Calculated properties

Calculations on orthorhombic CdAl13Co2 (No. 38) with CHGNet 0.3.0 (machine-learned potential) (remark: doubtful: it relaxed to a cell whose proportions differ from the given one's by over 8%) yield a volume per atom of 17 Å3/atom.

With PBE, we obtain for YInAlN3 (P3m1) a crystallographic density D_x of 6.247 g/cm³, a mean nearest-neighbour (NN) spacing of 2.256 Å, a cell length a of 3.263 Å, a unit-cell parameter c of 7.863 Å and a mean bond length between the In site and its 6 nearest neighbours of 2.347 Å.

With PBEsol, we obtain for MnCd3SeTe3 (Amm2) (at 4 GPa) a volume per atom of 29 Å3/atom.

With optB88-vdW, we obtain for cubic Hf2SrBaO6 (No. 225) (remark: without LO-TO splitting) a highest phonon wavenumber at q = 0 (without LO–TO splitting) of 832 cm^-1.

Calculations on rhombohedral ordered Sc0.5In0.5N (No. 166) with PBE (remark: doubtful: it includes the strain energy of another functional's geometry) yield a formation enthalpy of -0.8 eV per atom.

Calculations on monoclinic ordered Ge0.75Si0.25O2 (No. 12) with PBEsol yield a cell length a of 8.709 Å, a b-axis length of 5.667 Å, a unit-cell parameter c of 4.370 Å, a crystallographic density D_x of 5.759 g/cm³, a mean nearest-neighbour (NN) spacing of 1.824 Å and a conventional unit cell angle β of 90.20 °.

Calculations on orthorhombic Ga2In2PSb3 (No. 38) (under biaxial strain of +0.8% in the (001) plane) with PBEsol yield a volume per atom of 29 Å3/atom.

Calculations on a sheet of WSSe with Stillinger-Weber (force field) yield an in-plane ⟨Y_2D⟩ of 122.0 N/m.

With PBE+D3(BJ), we obtain for triclinic ordered Hf0.5Zr0.5Cl4 (No. 2) (-3.6% biaxial strain in (100), no Poisson relaxation) (remark: doubtful) a hole effective mass (harmonic mean over directions) of 1.487 m_e.

With vdW-DF-C09, we obtain for orthorhombic NbW2VS8 (No. 25) a net magnetization of 0.0 μB/atom.

With PBEsol, we obtain for α-gallium (remark: doubtful: the k-mesh, or the interpolation on it, may be too coarse) a cell length a of 4.548 Å, a crystallographic density D_x of 5.962 g/cm³, a mean nearest-neighbour (NN) spacing of 2.492 Å, a shortest center-to-vertex distance in the Ga coordination polyhedron of 2.492 Å and a distance from gallium to the furthest atom in its first coordination sphere of 2.791 Å. When Ga (Cmce) is measured, a = 4.52 Å (A11, 293 K, on the paper's own axes) and the density is 5.904 g/cm³ (orthorhombic).

Calculations on Ge4STeSe2 (Pm) (-1% biaxial strain in the (001) plane) with PBE0@PBE yield a computed band gap of 1.7 eV.

Calculations on orthorhombic bismuth tantalate (No. 36) (+1.5% strain applied along the [100] axis) with HSE06@PBE yield a computed band gap of 4.1 eV. Experimentally, unstrained BiTaO4 (P-1) has a band gap of 2.77 eV (powder, UV-visible diffuse reflectance).

With revPBE, we obtain for trigonal ordered W0.5Mo0.5N (No. 164) (under biaxial strain of +1% in the (11-20) plane) a near-Fermi-level density of states (DOS, window half-width ≈ 0.2 eV) of 0.450 states/eV per atom and an average v_F of 7.238 10⁵ m/s.

Calculations on cubic ordered Sn0.5Ge0.5 (No. 216) (pressure: 4.5 GPa) with PBE yield a DOS at the Fermi level of 0.016 states/eV per atom.

Calculations on tetragonal Ti2SnSrO6 (No. 123) (pressure: 2 GPa) with PBE (remark: doubtful) yield a hole effective mass (harmonic mean over directions) of 0.831 m_e.

Calculations on Ca2Zr2Se3Te3 (Amm2) with LDA (remark: doubtful: it includes the strain energy of another functional's geometry) yield a formation enthalpy of -1.1 eV per atom.

With PBE, we obtain for cubic GaCo4AuS8 (No. 216) a lowest ω_opt(Γ) (< 0 if imaginary) of 73.83 cm^-1 and a birefringence (n_e − n_o) of 0.000.

With Stillinger-Weber (force field), we obtain for CdHgTe2 (P-4m2) (+2% uniaxial strain along [100]) (remark: without LO-TO splitting) a highest phonon wavenumber at q = 0 (without LO–TO splitting) of 192 cm^-1.

Calculations on trigonal ordered In0.5Al0.5N (No. 156) with GW (G0W0 from PBE) yield a computed lowest direct band-gap energy E_dir of 1.911 eV. When In0.5Al0.5N (alloy, wurtzite, P63mc) is measured, the optical gap is 2.56 eV (film, sputtered on sapphire, degenerate n-type 10^20-10^21 cm-3, Burstein-Moss shifted).

With PBEsol, we obtain for tetragonal Ni2FeMn (No. 123) a cell length a of 3.501 Å, a unit-cell parameter c of 3.537 Å, a crystallographic density D_x of 8.738 g/cm³, a mean nearest-neighbour (NN) spacing of 2.476 Å, a shortest center-to-vertex distance in the Mn coordination polyhedron of 2.476 Å and a distance from manganese to the furthest atom in its first coordination sphere of 2.488 Å.

With r²SCAN, we obtain for rock-salt ScBi (Fm-3m) (-0.5% uniaxial strain along [111]) a near-Fermi-level density of states (DOS, window half-width ≈ 0.2 eV) of 0.153 states/eV per atom, an average v_F of 6.317 10⁵ m/s, a strain energy per atom of -0.008 meV per atom and a σ_uniaxial (tensile > 0) of -0.317 GPa.

With r²SCAN, we obtain for orthorhombic ordered Ta0.5Nb0.5Si (No. 71) a formation enthalpy of -0.3 eV per atom.

With LDA, we obtain for Li2TiWF12 (R-3m) (-1.5% biaxial strain in the (0001) plane) a hole effective mass (harmonic mean over directions) of 5.334 m_e.